C2H6Cl5TaTe (space group Cmc2_1); HSE06+D3; volume: 18.5 Å³ per atom [expt.: volume 17.25 Å³/atom (100 K, diffraction)]
TaCo6Cu (space group P4/mmm), +2% [001] uniaxial strain; EAM (force field); volume: 11.9 Å³ per atom
Co3Al2 (space group R-3m), -1.6% [0001] uniaxial strain; r²SCAN; volume: 12.7 Å³ per atom
ZnSnCl6 (space group R-3); rMS-RPBEl; volume: 25.5 Å³ per atom
Pd2CuIn (space group P4/mmm), biaxially strained by -1% in the (110) plane; PBEsol; volume: 14.8 Å³ per atom
Ca2AuO2Cl (space group R-3m), biaxially strained by +1% in the (0001) plane; rSCAN; volume: 19.1 Å³ per atom
Ga2AlB2As5 (space group R3m); PET-MAD-S 1.6 (machine-learned potential); volume: 19.0 Å³ per atom
Sc3PbB (space group Pm-3m); r²SCAN; volume: 20.5 Å³ per atom [expt.: volume 19.75 Å³/atom (diffraction)]
La4CuAg2In (space group R-3m); r²SCAN; volume: 27.6 Å³ per atom
SrTiB4 (space group P6/mmm); r²SCAN; volume: 10.9 Å³ per atom
BaCaAl4O8 (space group Pm); SCAN; volume: 11.2 Å³ per atom
Nb3ZnIn2 (space group P4/mmm); PET-OMAD-S (machine-learned potential); volume: 17.8 Å³ per atom